crystal, space group, functional, volume [Å³/atom], observed
Hf2TiC3, P-3m1, r2SCAN, 11.7, -
Sr2EuTaO6, R-3, r2SCAN, 14.5, -
Cu2HgSiTe2Se2, C2, r2SCAN+rVV10, 24.8, -
LiGaS2, Pna2_1, r2SCAN, 20.1, volume = 19.90 Å³/atom (diffraction)
Y2FeCo2, Immm, r2SCAN, 18.1, -
FeAs2, Pnnm, r2SCAN, 15.0, volume = 15.19 Å³/atom (diffraction)
Fe13Ir3, Pm-3m, r2SCAN, 12.4, -
MnNi6Al, P4/mmm, r2SCAN, 11.1, -
perovskite HoVO3, -, r2SCAN+U, 11.1, volume = 11.35 Å³/atom (diffraction)
KCr3S5, C2/m, r2SCAN, 19.2, -
Tb2PtGe3, P6/mmm, r2SCAN, 20.7, -
TlYS2, R-3m, r2SCAN+rVV10, 25.8, -
NdFe6Ga6, Immm, r2SCAN, 14.6, -
Zn2VO4, Imma, r2SCAN+rVV10, 10.4, -
Tm3Zr, P21/m, r2SCAN, 28.4, -
CoAl6, Cmcm, r2SCAN, 14.7, -